In experiments on AuCd (Pm-3m), the volume is 18.30 Å³/atom (diffraction). When B2 AuCd is calculated with DFT-r2SCAN, the cell volume per atom is 18.9 A^3/atom.

When GaAl3N4 [P-4m2] is calculated with DFT-PBEsol, the frequency of the lowest Γ-point optical mode (negative values denote imaginary frequencies) is 181.6 1/cm, the mean electronic dielectric constant ε∞ is 4.896, the orientationally averaged refractive index in the long-wavelength limit is 2.213 and the extraordinary minus ordinary refractive index is -0.001.

We ran rVV10 on Ti4Ta3VC8 [C2/m] (remark: doubtful: it includes the strain energy of another functional's geometry) and found that its enthalpy of formation is -0.73 eV atom⁻¹.

We ran PBE+D3 on GaAl3As4 [P2/m] ((100)-plane biaxial strain: +2%, cell clamped out of plane) and found that its average DOS within approximately ±0.2 eV of the Fermi level is 0.323 states/eV per atom.

We ran DFT-r2SCAN on Li2FeF5 [C2/c] and found that its magnetization M is 0.00 μB/atom.

When In3GaSe4 [I-42m] (-0.5% biaxial strain in the (001) plane) is calculated with CHGNet 0.3.0 (machine-learned potential), the cell volume per atom is 27.9 A^3/atom.

We ran Stillinger-Weber (force field) on HgZn2SeTe2 [P3m1] (+4.5% biaxial strain in the (10-10) plane) and found that its cell volume per atom is 29.5 A^3/atom.

We ran revTPSS on TiSiO4 [P321] (remark: doubtful) and found that its direction-averaged hole mass mh (harmonic mean) is 2.247 mₑ.

We ran rev-vdW-DF2 on NaLaTi2O6 [I-42m] ((100) biaxial strain, ε = +2.4%) and found that its cell volume per atom is 11.9 A^3/atom.

When C40 TaSi2 is calculated with DFT-PBEsol, the average DOS within approximately ±0.2 eV of the Fermi level is 0.360 states/eV per atom.

We ran DFT-PBE on MgIrP2 [R3m] (P = 1 GPa) and found that its unit-cell edge length a is 3.856 angstrom, its cell length c is 19.34 angstrom, its density ρ is 5.569 g/cm3, its average nearest-neighbor distance ⟨dNN⟩ is 2.318 angstrom, its shortest bond length from Mg to its first coordination sphere is 2.493 angstrom and its first-shell Mg bond distance (max.) is 2.594 angstrom.

We ran MACE-MPA-0 (machine-learned potential) on Sr3Cr2O5Br2 [I4/mmm] and found that its elastic stiffness c11 is 147.8 GPa, its elastic stiffness c12 is 63.93 GPa, its elastic stiffness c13 is -0.01 GPa, its elastic stiffness c33 is -8.36 GPa and its elastic stiffness c44 is 4.34 GPa.

We ran AM05 on rock-salt HfB [Fm-3m] and found that its average DOS within approximately ±0.2 eV of the Fermi level is 0.550 states/eV per atom and its Fermi velocity averaged over the Fermi surface is 6.817 10⁵ m/s.

We ran DFT-PBE on a two-dimensional structure of TiVS4 and found that its WF is 5.71 eV.

We ran WC on HfZrSi2O8 [I-4m2] and found that its calculated minimum direct band gap is 4.835 eV.

When PbGeTi2O6 [P4/mmm] (P = 10 GPa) is calculated with DFT (LDA) (remark: doubtful), the average electron effective mass is 0.59 mₑ.

When Pd4InBi [P-6m2] (P = 8 GPa) is calculated with AM05, the average DOS within approximately ±0.2 eV of the Fermi level is 0.459 states/eV per atom.

When NdGa [Cmcm] ((010)-plane biaxial strain: +2%, cell clamped out of plane) is calculated with PET-OMat-S (machine-learned potential), the total energy per atom referenced to zero strain is 7.346 meV per atom and the average in-plane stress (tensile positive) is 2.164 GPa.

We ran DFT-PBE on Ho10CoGa3 [P63/mmc] and found that its unit-cell edge length a is 9.447 angstrom and its cell length c is 9.370 angstrom.

When In2SeS [R3m] is calculated with PET-MAD-S 1.6+D3(BJ) (machine-learned potential), the enthalpy of formation is -0.71 eV atom⁻¹.

We ran DFT-PBE on Ca2WTeO8 [I-4] (remark: doubtful: it includes the strain energy of another functional's geometry) and found that its enthalpy of formation is -2.19 eV atom⁻¹.

We ran DFT-PBEsol on Na3SbS3 [R3c] (P = 2 GPa) and found that its unit-cell edge length a is 11.43 angstrom, its cell length c is 7.747 angstrom, its density ρ is 3.261 g/cm3, its average nearest-neighbor distance ⟨dNN⟩ is 2.603 angstrom, its shortest bond length from Sb to its first coordination sphere is 2.464 angstrom and its first-shell Sb bond distance (max.) is 2.464 angstrom.

When Ta3Nb3Zn4 [Amm2] is calculated with DFT-PBEsol, the cell volume per atom is 16.2 A^3/atom.

When ZrWN2 [R-3m] is calculated with revPBE, the enthalpy of formation is -0.83 eV atom⁻¹.